First-principles data

## AgAl₂SiSr(100) surface (space group Imm2), 4.2 Å thick layer
v2-sregTM results
density of states within about 0.2 eV of the Fermi level: 0.458 states/eV per atom

## AgAuPdSc (space group I4̄m2), neutral hydrogen in an interstitial position, supercell size: 32 atoms, reference: pure elements
r²SCAN results
formation energy: 0.11 eV

## Co₃Ti, (0001)-oriented slab, ~8 Å thick, outermost Ti replaced by Mn
LDA results
density of states within about 0.2 eV of the Fermi level: 1.450 states/eV per atom
spin polarisation near the Fermi level: -3.62 %
largest spin moment on one atom: 1.616 μB

## scheelite-type CaMoO₄ (space group I4₁/a)
AM05 results
calculated band gap: 3.39 eV
experimental value: band gap = 4.76 eV (single crystal, optical absorption edge)

## C₂TaZr (space group P4/nmm)
r2SCAN+SOC results
formation energy: -0.90 eV/atom

## 1T-HfSe2 (space group P-3m1), sheet, 1 layer
rev-vdW-DF2 results
hole mass (harmonic mean over directions): 0.174 m_e

## Rh5InAl4 (space group P4/mmm), (110) surface, 8.4 Å film
GGA-PBEsol results
work function: 4.78 eV

## orthorhombic B₄Fe
GGA-PBEsol results
bulk modulus: 291 GPa
experimental value: bulk modulus = 252 GPa (orthorhombic Pnnm, 300 K, single crystal X-ray diffraction in diamond anvil cell)